DFT results

DFT (PBEsol) run on Cu1 Fe2 Ni3 (space group #123) finished: mean atomic volume = 10.8 Å³ per atom
r2SCAN+SOC run on Hf4 Pd1 Pt1 (space group #123), -2.4% uniaxial strain along [001] finished: mean atomic volume = 19.1 Å³ per atom
r2SCAN+D3(BJ) run on Al8 La1 Zr3 (space group #156) finished: mean atomic volume = 18.5 Å³ per atom
DFT (r2SCAN) run on In1 Sc2 Te2 Y1 (space group #99), +1.6% biaxial strain in the (001) plane finished: mean atomic volume = 27.0 Å³ per atom
rMS-RPBEl run on Pt1 Ta1 (space group #129) finished: mean atomic volume = 16.5 Å³ per atom
PET-OMAD-S (machine-learned potential) run on Ga1 Sb1 finished: mean atomic volume = 28.5 Å³ per atom
hybrid DFT (HSE06) run on Li4PoTe (space group P4/mmm) finished: mean atomic volume = 23.7 Å³ per atom
rigid-ion Morse (force field) run on O6 Sr5 Zn1 (space group #12) finished: mean atomic volume = 15.8 Å³ per atom
DFT (PBEsol) run on Cd5 Mg2 S1 Te6 (space group #160), +1.2% biaxial strain in the (0001) plane finished: mean atomic volume = 32.9 Å³ per atom
SG4 run on Cu2 Ir3 La1 (space group #191) finished: mean atomic volume = 16.4 Å³ per atom
r2SCAN+D3(BJ) run on Cu1 La1 O3 (space group #167) finished: mean atomic volume = 11.3 Å³ per atom [lab value: volume 11.54 Å³/atom (diffraction)]
PET-MAD-S 1.6 (machine-learned potential) run on Cd2 Sc1 (space group #191) finished: mean atomic volume = 21.4 Å³ per atom
SCAN+rVV10 run on Ge1 S2 Sc4 Si1 (space group #119) finished: mean atomic volume = 19.1 Å³ per atom
PET-OMAD-S+D3(BJ) (machine-learned potential) run on In2 S1 Se5 Y2 (space group #8) finished: mean atomic volume = 26.3 Å³ per atom
DFT (PBEsol) run on Cd5 Hg3 Se4 Te4 (space group #160) finished: mean atomic volume = 31.3 Å³ per atom
AM05 run on Ir3 Ti5 (space group #123) finished: mean atomic volume = 14.8 Å³ per atom
hybrid DFT (HSE06) run on ThOsH6 (space group R-3m) finished: mean atomic volume = 8.5 Å³ per atom
MS2 run on Al2 Ga1 P2 Sb1 (space group #119), +1% biaxial strain in the (001) plane finished: mean atomic volume = 23.3 Å³ per atom
rSCAN run on Al1 Na1 S1 Se2 (space group #8) finished: mean atomic volume = 23.7 Å³ per atom
DFT (PBEsol) run on Ag2 Mg1 Pd3 (space group #164) finished: mean atomic volume = 15.5 Å³ per atom
r2SCAN-L run on Co1 Rh1 Ta1 Zn1 (space group #119), at 5 GPa finished: mean atomic volume = 13.5 Å³ per atom
MACE-MPA-0 (machine-learned potential) run on Mn2 Se4 Si1 (space group #65) finished: mean atomic volume = 21.5 Å³ per atom
GFN1-xTB (tight binding) run on C4 Si3 Ti1 (space group #115), at 8 GPa finished: mean atomic volume = 10.9 Å³ per atom
DFT (PBEsol) run on Mn1 S1 (space group #119) finished: mean atomic volume = 19.2 Å³ per atom [lab value: Mn1 S1 (F-43m): volume 21.95 Å³/atom (diffraction)]
DFT (r2SCAN) run on Al3 As1 In1 P2 Sb1 (space group #8) finished: mean atomic volume = 24.4 Å³ per atom
HISS+SOC run on In5PAs4 (space group Imm2) finished: mean atomic volume = 27.3 Å³ per atom
PET-OMat-S (machine-learned potential) run on Bi2 Ca1 Pt1 (space group #187) finished: mean atomic volume = 29.4 Å³ per atom
DFT (r2SCAN) run on B4 Ta1 Ti1 (space group #191) finished: mean atomic volume = 8.8 Å³ per atom
r2SCAN+SOC run on C2 Nb1 V1 (space group #187) finished: mean atomic volume = 11.9 Å³ per atom
DFT (PBEsol) run on Ag1 I6 In1 Na1 Y1 (space group #146), +1% biaxial strain in the (0001) plane finished: mean atomic volume = 38.2 Å³ per atom
DFT (LDA) run on Be3 Cd1 Mg2 Se6 (space group #5) finished: mean atomic volume = 20.8 Å³ per atom
DFT (PBEsol) run on AlB2N3 (space group P63mc), at 4 GPa finished: mean atomic volume = 7.3 Å³ per atom